We ran optB86b-vdW on WGe2 (tungsten digermanide) (space group Pnma, #62) and found that its calculated Eg is 0.00 eV.
When MgPb3S4 (space group C2/m) (+2% biaxial strain in the (001) plane, other dimensions held) is calculated with HSE06, the average nearest-neighbour interatomic distance is 2.723 Å, the shortest Mg–X distance (X in the first shell) is 2.615 Å and the maximum first-shell Mg–neighbour separation r_max is 2.795 Å.
Experiment gives unstrained CaTiF6 (R-3m) a volume of 16.99 Å³/atom (diffraction). We ran r2SCAN on CaTiF6 (calcium hexafluorotitanate) (space group Fm-3m, #225) (+2% biaxial strain parallel to (001)) and found that its average volume per atom is 18.3 Å³ per atom.
We ran r2SCAN on Hf2ZnC (space group P6_3/mmc, #194) and found that its average volume per atom is 16.2 Å³ per atom.
We ran PET-MAD-S 1.6 (machine-learned potential) on Cu2GeSSe2 (space group Cmc2_1, #36) (applied [100]–[010] shear of +3.38%) and found that its strain energy is 2.025 meV per atom and its shearing stress is 0.946 GPa.
When GaNbF8 (space group Cmmm, #65) is calculated with DD-r2SCANH, the calculated smallest valence-to-conduction band gap at the same k-point is 8.145 eV.
We ran PBEsol on YHf4Ni5 (space group P4/mmm, #123) and found that its ΔHf is -0.43 eV atom⁻¹.
When Zr2N2O (space group I4/mmm) (+3% biaxial strain in the (100) plane) is calculated with SCAN+rVV10, the average volume per atom is 18.0 Å³ per atom.
When VW7 (space group P4/mmm, #123) is calculated with HSE12, the D(E) averaged from about 0.2 eV below to about 0.2 eV above EF is 0.254 states/eV per atom.
Experimentally, unstrained SnSe (Pnma) has a band gap of 0.9 eV (approximate). We ran rev-vdW-DF2 on orthorhombic tin selenide (space group Pnma, #62) (uniaxial strain ∥ [001]: -1.5%) and found that its calculated Eg is 0.53 eV.
When Ca3Fe2O5Br2 (space group I4/mmm, #139) is calculated with rev-vdW-DF2, the magnetic moment is 0.53 μB/atom.
We ran HSE12s on Au4Ag2Cd3 (space group C2/m, #12) (-0.8% biaxial strain parallel to (010)) and found that its calculated Eg is 0.00 eV.
We ran SevenNet-l3i5 (machine-learned potential) on LaIrRhPt3 (space group Imma, #74) and found that its bulk modulus B is 186 GPa.
When C5H3BrOS (space group P2_1/c, #14) is calculated with LDA, the calculated Eg is 2.41 eV.
We ran HSE06+D3 on CS14 (space group R-3m) and found that its calculated Eg is 3.63 eV.
We ran PET-OMAD-S+D3(BJ) (machine-learned potential) on Mg2SnSe4 (space group Fd-3m, #227) (+0.8% biaxial strain parallel to (001)) and found that its strain energy is 0.669 meV per atom and its average of the two in-plane principal stresses (tension taken as positive) is 0.392 GPa.
When MnCo3Al2Ga2 (space group P4/mmm, #123) (ordering with P4/mmm symmetry, 17% of pairs unlike) is calculated with MACE-MPA-0 (machine-learned potential), the energy relative to the P4/mmm ordering with 8% unlike pairs is -11.87 meV per atom.
We ran r2SCAN on CrMoB4 (space group P6/mmm, #191) (remark: doubtful) and found that its ΔHf is -0.32 eV atom⁻¹.
When ZrPt5Cu2 (space group I4/mmm, #139) is calculated with HSE06, the C33 is 239.7 GPa, the C44 is 123.7 GPa, the polycrystalline Poisson's ratio ν (Hill average) is 0.340, the longitudinal wave velocity of the polycrystalline aggregate is 4.351 km/s, the polycrystalline transverse sound velocity is 2.145 km/s and the Debye temperature (elastic) is 291.6 K.
When InGaAl8As4Bi6 (space group Pm, #6) (fixed InGaAl8As4Sb6 cell) is calculated with TPSS, the power reflection coefficient at 589 nm is 41.03 %, the refractive index at 589 nm is 4.307, the extinction coefficient at 589 nm is 1.026, the refractive index at 193 nm is 0.909 and the extinction coefficient at 193 nm is 2.307.
We ran GW (G0W0 from HSE06) on orthorhombic calcium zirconate and found that its calculated smallest valence-to-conduction band gap at the same k-point is 6.349 eV.
When MnFe3 (space group Pmma, #51) is calculated with HSE06, the calculated Eg is 0.00 eV.
We ran PBEsol on Ta3TiV2Pt2 (space group I4mm, #107) and found that its D(E) averaged from about 0.2 eV below to about 0.2 eV above EF is 0.882 states/eV per atom, its polycrystalline shear modulus in the Voigt-Reuss-Hill approximation is 61.61 GPa, its Young's modulus E in the Hill approximation is 169.2 GPa, its C11 is 313.8 GPa, its C12 is 165.9 GPa and its C13 is 181.6 GPa.
We ran optB88-vdW on Ag4Co (space group Ibam, #72) (uniaxial strain ∥ [100]: +1.5%) and found that its magnetic moment is 0.31 μB/atom.